Formula & Symmetry & Case & Theory & Remark & Result & lab value \\
\hline
Lu4CoGe8 & Pmm2 & (001) surface, no spin & r2SCAN meta-GGA & - & surface formation energy 1.24 J m⁻² & - \\
cubic magnesium silicide & - & - & LAK & - & computed band gap 0.84 eV & band gap = 0.77 eV (antifluorite, 0 K, indirect) \\
CuAlGeTe₄ & I4̄, no. 82 & - & AFQMC on the volume (with the RPA's size correction) & - & B_AFQMC 42.5 GPa; volume from auxiliary-field quantum Monte Carlo 29.13 A^3/atom; ΔV/V (AFQMC − DFT) -2.1 % & - \\
BiScO4 & P2/c & - & HSE06 hybrid DFT & - & computed band gap 2.58 eV & - \\
Zr-Cu-Ga compound Zr₄CuGa & I422, no. 97 & - & r2SCAN meta-GGA & - & relative mass taken up as H₂ in the first step 0.53 % & - \\
ErPSe₄ & I4₁/acd, no. 142 & - & r2SCAN meta-GGA & - & formation energy -0.96 eV atom⁻¹ & - \\
titanium nickel germanide Ti₄Ni₄Ge₇ & I4/mmm, no. 139 & - & r2SCAN meta-GGA & - & magnetic moment per atom 0.00 Bohr magnetons per atom & - \\
lead gallium oxide PbGa₂O₄ & Ama2, no. 40 & - & r2SCAN meta-GGA & - & incompressibility 67 GPa & - \\
(101)-oriented Ag₂GaBSe₄ surface & I4̄, no. 82 & - & r2SCAN meta-GGA & - & surface formation energy 0.29 J m⁻² & - \\
Li5PS4Cl2 & Amm2 & ion: Li, by: vacancy, directions: 1 & a learned potential (on structures that it relaxed and DFT didn't) & - & ML-potential V_Li hopping barrier E_mig for the easiest percolating pathway 0.13 eV & - \\
barium selenide Ba₂Se₃ & C2/m, no. 12 & - & HSE06 hybrid DFT & - & computed band gap 2.07 eV & - \\
(211)-oriented B2 cobalt aluminide surface & - & - & r2SCAN meta-GGA & - & surface formation energy 2.72 J m⁻² & - \\
Sb₂TeS₂ & C2/m, no. 12 & - & r2SCAN+rVV10 & - & magnetic moment per atom 0.00 Bohr magnetons per atom & - \\
AgGa(SeO₄)₂ & C2/m, no. 12 & - & r2SCAN+rVV10 & - & shear modulus μ 32 GPa; Young's modulus of elasticity 81 GPa & - \\
MgHfO3 & R3c & - & HSE06 hybrid DFT & - & formation energy -3.27 eV atom⁻¹ & - \\
bismuth oxide (Bi₂O₃) & P4̄2₁c, no. 114 & (101) facet & r2SCAN+rVV10 & - & surface formation energy 0.55 J m⁻² & - \\
Au3PSe4 & Pmn21 & - & r2SCAN meta-GGA & - & relative mass taken up as O₂ in the first step 2.8 % & - \\
Zr2Co5AlB2 & P4/mbm & - & r2SCAN meta-GGA & - & formation energy -0.50 eV atom⁻¹ & - \\
Al₂GeTe & I4̄2d, no. 122 & - & r2SCAN meta-GGA & - & mean atomic volume 26.7 A^3/atom & - \\
manganese arsenide Mn₃As & Cmcm, no. 63 & - & r2SCAN meta-GGA & - & largest site-resolved magnetic moment 4.00 Bohr magnetons; μ0M 0.00 T; absolute value of the spin polarization at EF 0.00 % & - \\
calcium magnesium oxide (CaMgO₂) & Pmmn, no. 59 & - & HSE06 hybrid DFT & - & computed band gap 5.95 eV & - \\
Sn(SCN)F & Pnma, no. 62 & - & r2SCAN+rVV10 & - & density 3.35 g/cc; energy above the lowest-energy combination of other phases 247 meV/atom; crystal binding energy relative to isolated atoms 4.64 eV atom⁻¹ & - \\
Rb₂AlH₄F & P4/mmm, no. 123 & - & r2SCAN meta-GGA & - & shear modulus μ 15 GPa; Young's modulus of elasticity 37 GPa & - \\
Mn-Fe-Co compound MnFe₂Co & Fm3̄m, no. 225 & double counting: fixed, bands: pbesol, kelvin: 600 & PBEsol+DMFT at 600 K with a fixed double counting, paramagnetic & - & DMFT gap in the paramagnetic phase 0.0 eV; largest screened local moment along one axis from paramagnetic DMFT 2.74 Bohr magnetons; maximum DMFT instantaneous local moment √⟨m_z²⟩ 3.17 Bohr magnetons & - \\
copper aluminum ditelluride (CuAlTe₂) & I4̄2d, no. 122 & - & HSE06 hybrid DFT & - & computed band gap 2.27 eV & band gap = 2.06 eV \\
magnesium vanadium oxide MgV₄O₁₀ & P1̄, no. 2 & - & r2SCAN+U & - & incompressibility 74 GPa & - \\
orthorhombic magnesium silicon nitride & Pna2₁, no. 33 & - & HSE06 hybrid DFT & - & computed band gap 5.53 eV & band gap = 5.6 eV (wurtzite-type superstructure, orthorhombic, powder, X-ray absorption and emission spectroscopy) \\
sodium vanadium oxide Na₄VO₄ & P1̄, no. 2 & (101) facet & r2SCAN meta-GGA & - & surface formation energy 0.55 J m⁻² & - \\
Gd-Co-Ga compound GdCoGa₂ & Cmcm, no. 63 & double counting: fixed, bands: pbesol, kelvin: 600 & PBEsol+DMFT at 600 K with a fixed double counting, paramagnetic & - & DMFT gap in the paramagnetic phase 0.0 eV; DMFT mass enhancement 1/Z 1.19; γ_DMFT per f.u. 10.1 mJ/(mol K²); largest screened local moment along one axis from paramagnetic DMFT 0.18 Bohr magnetons; maximum DMFT instantaneous local moment √⟨m_z²⟩ 1.41 Bohr magnetons & - \\
rubidium indium bromide RbInBr₂ & R3̄m, no. 166 & (011̄8) facet & r2SCAN+rVV10 & perhaps lowered by a distortion & surface formation energy 0.16 J m⁻² & - \\
La3NiAlS7 & P63 & - & r2SCAN meta-GGA & - & largest site-resolved magnetic moment 1.39 Bohr magnetons; μ0M 0.00 T; min(E_non-FM) − EFM -31 meV per magnetic atom & - \\
ordered Zr₀.₇₅Ti₀.₂₅O₂ & Fmm2, no. 42 & - & r2SCAN meta-GGA & - & density 5.62 g/cc; crystal binding energy relative to isolated atoms 7.32 eV atom⁻¹ & - \\